r2SCAN run on Rh2Cu3 (I4/mmm), at a pressure of 16 GPa finished: V/N = 11.7 A^3/atom
PBEsol run on Ga5P4Sb (I-4) finished: bulk modulus B = 76 GPa
HSE06 run on Ca3Mg2Cu2As4 (P-3m1) finished: calculated band gap = 0.98 eV
mBJ run on Na2B2ZrO6 (R-3m) (remark: doubtful) finished: directionally averaged hole effective mass (harmonic mean) = 2.181 mₑ
HSE12s run on Lu2Ni2Te (P-6m2) finished: calculated band gap = 0.00 eV
TPSS run on In2O3 (P63/mmc), at a pressure of 4 GPa finished: V/N = 13.4 A^3/atom; vs experiment: In2O3 (R-3c) at ambient pressure: volume = 12.61 Å³/atom (diffraction)
LDA run on antiperovskite La3InO (Pm-3m) finished: average DOS within approximately ±0.2 eV of the Fermi level = 0.655 states/eV per atom
r2SCAN+D3(BJ) run on HfZrBr8 (P2) (remark: without LO-TO splitting) finished: top zone-centre optical mode = 283 cm-1
HSE06 run on ScIn2AlN4 (I-4) finished: calculated band gap = 2.78 eV
rSCAN run on Ti2AlN (R3m) finished: average DOS within approximately ±0.2 eV of the Fermi level = 0.443 states/eV per atom, Fermi-surface average of v_F = 3.761 10⁵ m/s
LDA (VWN) run on Mo2NiRh (Cmmm) finished: average DOS within approximately ±0.2 eV of the Fermi level = 0.888 states/eV per atom, Fermi-surface average of v_F = 3.621 10⁵ m/s
HSE06+BSE run on Sr2HgO2Cl2 (C2/m), ε_biax = +1% in the (001) plane finished: E_b (lowest direct exciton) = 1.387 eV, optical gap (lowest bright exciton) = 4.550 eV, n_BSE(589 nm) = 1.970
PET-OMat-S (machine-learned potential) run on BaSrIn2Al2 (P4mm) finished: V/N = 30.7 A^3/atom
HSE06 run on La2Zr2O5Te2 (I4/mmm), at a pressure of 9 GPa finished: calculated lowest direct band-gap energy E_dir = 1.405 eV
HSE06 run on ScZr4Tl (Cmmm) finished: elastic Debye temperature θ_D = 289.4 K
PBEsol+DMFT run on Nb2CN (P63/mmc) finished: maximum dynamically screened moment of a d shell in the paramagnetic state = 0.076 μ_B, maximum instantaneous local moment of a d shell = 1.641 μ_B, mass enhancement m*/m = 1.083
HSE06 run on orthorhombic GdScO3, under uniaxial strain of +3% in the [100] direction finished: calculated band gap = 5.96 eV
r2SCAN+rVV10 run on Cd2Zn3STe4 (R3m) finished: V/N = 28.8 A^3/atom
HLE17 run on MgZrN2 (R-3m), ε_biax = -2% in the (0001) plane finished: calculated band gap = 1.31 eV
WC run on Mn2CoAl3 (P4/mmm) finished: total magnetic moment per atom = 0.78 μB per atom
HISS run on rhombohedral CuFeO2 finished: calculated band gap = 2.33 eV; vs experiment: band gap = 1.5 eV (p-type)
GFN1-xTB (tight binding) run on laitakarite (Bi4Se3) (R-3m), +3% biaxial strain in the (0001) plane (remark: without LO-TO splitting) finished: top zone-centre optical mode = 182 cm-1
r2SCAN+rVV10+SOC run on FeGa2Si (P63/mmc) finished: calculated band gap = 0.00 eV
PBEsol run on V2AlZn5 (C222) finished: V/N = 14.2 A^3/atom